* TlF in Cmcm, orthorhombic: DFT-PBE crystallographic density Dx 7.09 g/cm³, decomposition energy ΔEd (compound minus competing phases) 9 meV atom⁻¹, crystal binding energy relative to isolated atoms 3.31 eV atom⁻¹ [experiment: TlF (Pbcm): density 8.23 g/cm³ (277 K), cohesive energy 582 kJ/mol (heats of formation)]
* VCsP2S7 in C2, monoclinic: DFT-r2SCAN mean atomic volume 26.1 Å³ per atom [experiment: volume 24.78 Å³/atom (293 K, diffraction)]
* BiAgOS in P4/nmm, tetragonal: HSE06+D3 computed E_gap 1.40 eV [experiment: band gap 1.5 eV (tetragonal ZrSiCuAs type, powder, diffuse reflectance UV-Vis)]
* TaTiLaO6 in C2, monoclinic: DFT-HSE06 computed minimum direct band gap 5.30 eV
* PdAl in P213, compare: mixture: RPBE against the same mixture RPBE reaction energy for formation from the competing phases -90 meV atom⁻¹
* InCsSe2 in I4/mcm, tetragonal: r²SCAN+rVV10 formation energy per atom -1.13 eV atom⁻¹
* Mn2LuTe5 in P4/nmm, tetragonal: DFT-r2SCAN total magnetic moment per atom 0.00 μB per atom
* TiPt4InSi in P4/mmm: DFT-r2SCAN formation energy per atom -0.66 eV atom⁻¹
* PbZr3 in Pm-3n, cubic: DFT-r2SCAN formation energy per atom -0.24 eV atom⁻¹
* LuNaF4 in I4_1/amd, tetragonal: DFT-r2SCAN formation energy per atom -3.94 eV atom⁻¹
* GaTl2KF6 in Fm-3m, cubic: DFT-HSE06 total magnetic moment per atom 0.00 μB per atom
* LiNbN2 in R-3m: r²SCAN+rVV10 total magnetic moment per atom 0.00 μB per atom
* LiBe2BO4 in I-42m: DFT-HSE06 computed minimum direct band gap 8.71 eV
* Li3AlN2 in I-42d: DFT-PBE total magnetic moment per atom 0.00 μB per atom
* CuPS in Imm2, orthorhombic: DFT-r2SCAN mean atomic volume 17.2 Å³ per atom
* HfZrB4 in P6/mmm: DFT-r2SCAN crystallographic density Dx 8.59 g/cm³, decomposition energy ΔEd (compound minus competing phases) -1 meV atom⁻¹, crystal binding energy relative to isolated atoms 7.20 eV atom⁻¹, D(EF) 0.09 per eV per atom